hexagonal ordered In0.5Ga0.5S in P-6m2, No. 187
functional: PBE+D3(BJ)
remark: doubtful
mean electronic relative permittivity: 6.814
long-wavelength refractive index (mean over directions): 2.610

trigonal PbGeBr6 in P312, No. 149, cell parameters taken from PbSnBr6
functional: hybrid DFT (HSE06)
calculated smallest direct gap: 2.330 eV

orthorhombic Pb2FeTaO6 in Pmm2, No. 25, (010) biaxial strain, ε = -1%
functional: DFT (PBE)
remark: not the ground state
density of states within about 0.2 eV of the Fermi level: 0.260 states/eV per atom
spin polarisation near the Fermi level: -55.13 %
largest spin moment on one atom: 3.547 μB
energy relative to the unstrained cell: 1.688 meV/atom
mean in-plane stress, positive in tension: -1.589 GPa
observed: unstrained Pb2FeTaO6 (alloy, R3m): ordered moment = 3.08 μB (for Fe, 10 K, neutron powder diffraction)

tetragonal AlTaO4 in I-4m2, No. 119
functional: r2SCAN+rVV10
remark: doubtful: it includes the strain energy of another functional's geometry
energy of formation: -3.21 eV/atom

cubic ZrOS in F-43m, No. 216
functional: MACE-MPA-0 (machine-learned potential)
lowest optical phonon at the zone centre (negative if imaginary): -151.9 cm⁻¹

monoclinic Li6NbAsO8 in P2, No. 3
functional: SevenNet-l3i5 (machine-learned potential)
remark: without LO-TO splitting
top optical phonon: 761 cm-1

tetragonal AuNiCu4Ga4 in P4mm, No. 99
functional: PW91
energy of formation: -0.01 eV/atom

LaAlO3 in I4/mcm, +3% uniaxial strain along [001]
functional: RPBE
calculated band gap: 3.26 eV
observed: unstrained LaAlO3 (amorphous): band gap = 5.6 eV

LaMnO3 in Pnma, +1.6% biaxial strain in the (001) plane, other dimensions held
functional: DFT (PBEsol)
net moment: 0.80 μB/atom

rhombohedral LaLuAl2O6 in R32, No. 155
functional: DFT (PBE)
hole mass (harmonic mean over directions): 0.943 m_e

monoclinic ordered Ta0.5Nb0.5SbO5 in Pm, No. 6, (001) biaxial strain, ε = +1.2%
functional: DFT (PBEsol)
mean electron mass: 0.41 m_e

trigonal Sc2Ge2Te5 in P-3m1, No. 164, ε_[1-100] = -4.5%, uniaxial
functional: rev-vdW-DF2
mean transverse strain: 1.184 %

trigonal Te in P3121, -2.25% uniaxial strain along [11-20]
functional: DFT (PBE)
volume: 34.2 Å³/atom
observed: unstrained Te (P3221): volume = 33.77 Å³/atom (diffraction)

orthorhombic Mn2NiAgAl4 in Pmmm, No. 47
functional: DFT (r2SCAN)
net moment: 0.70 μB/atom

rock-salt HfC in Fm-3m, -0.8% biaxial strain in the (001) plane
functional: PET-OMat-S (machine-learned potential)
volume: 12.4 Å³/atom

tetragonal CoPtAl2 in P4/mmm, No. 123, (001) biaxial strain, ε = -1%
functional: DFT (PBE)
volume: 13.2 Å³/atom

33R-SiC in R3m, +1% uniaxial strain along [1-100], other dimensions held
functional: DFT (PBE)
mean distance to the nearest neighbour: 1.900 Å
shortest distance from C to its first shell of neighbours: 1.900 Å
longest distance from C to its first shell of neighbours: 1.908 Å

trigonal Mo3CoPt2Si3 in P3m1, No. 156
functional: PET-OMat-S (machine-learned potential)
bulk modulus: 178 GPa

orthorhombic PdAuSn8 in C222, No. 21, (001) biaxial strain, ε = +1%
functional: DFT (PBEsol)
lattice constant a: 6.529 Å
lattice constant b: 11.62 Å
lattice constant c: 6.442 Å
density: 8.515 g/cm³
mean distance to the nearest neighbour: 2.801 Å
shortest distance from Pd to its first shell of neighbours: 2.788 Å

tetragonal ordered Hf0.2Zr0.8O2 in I4/m, No. 87
functional: GLLB-SC
calculated band gap: 6.42 eV

tetragonal LiBiZr2O6 in P4/mmm, No. 123
functional: optB88-vdW
calculated smallest direct gap: 2.379 eV

tetragonal ordered NaCl0.75Br0.25 in I4/mmm, No. 139
functional: WC
calculated band gap: 4.59 eV

monoclinic Y2GeSiO7 in Cm, No. 8
functional: WC
hole mass (harmonic mean over directions): 2.748 m_e

trigonal ordered AlP0.5As0.5 in P3m1, No. 156
functional: DFT (PBE)
static permittivity: 11.0

LaCu3S3 in R-3
functional: DFT (PBEsol)
mean electron mass: 0.70 m_e

Pb2LaNbO6 in Fm-3m, on the lattice of Ba2LaNbO6
functional: DFT (r2SCAN)
calculated smallest direct gap: 1.988 eV

hexagonal ordered NbSe0.5S0.5 in P-6m2, No. 187
functional: HSE03
calculated band gap: 0.00 eV

GeSe, sheet, +1.5% biaxial strain in its plane
functional: DFT (PBE)
lowest optical phonon at the zone centre (negative if imaginary): 13.01 cm⁻¹

CrB-type CuZr, (100) biaxial strain, ε = -1.5%
functional: rev-vdW-DF2
density of states within about 0.2 eV of the Fermi level: 0.991 states/eV per atom
mean Fermi velocity: 2.459 10⁵ m/s
mean in-plane stress, positive in tension: -2.394 GPa

CuO in Fm-3m
functional: CHGNet 0.3.0 (machine-learned potential)
volume: 9.5 Å³/atom
observed: CuO (C2/c): volume = 10.13 Å³/atom (diffraction)

low quartz (SiO2)
functional: DFT (r2SCAN)
energy relative to the C2221 structure: -8.56 meV/atom

BaMgS2O7 in Ama2
functional: SevenNet-0+D3(BJ) (machine-learned potential)
remark: without LO-TO splitting
top optical phonon: 1159 cm-1